Ba3Dy2P4S16 in Pbcn / rVV10 / V/N: 25 Å³ per atom [expt.: volume 24.72 Å³/atom (293 K, diffraction)]
brannerite-type magnesium metavanadate / PBE0 (remark: it relaxed far from the starting structure) / V/N: 13 Å³ per atom [expt.: volume 11.28 Å³/atom (diffraction)]